DFT results

WMoO4 (space group Cm), at 4.5 GPa; PBE0@PBE; calculated bandgap energy: 2.23 eV
BaZnF4 (space group Cmc2_1); r²SCAN+rVV10; volume per atom: 14.5 Å^3/atom; vs experiment: volume = 14.79 Å³/atom (10 K, diffraction)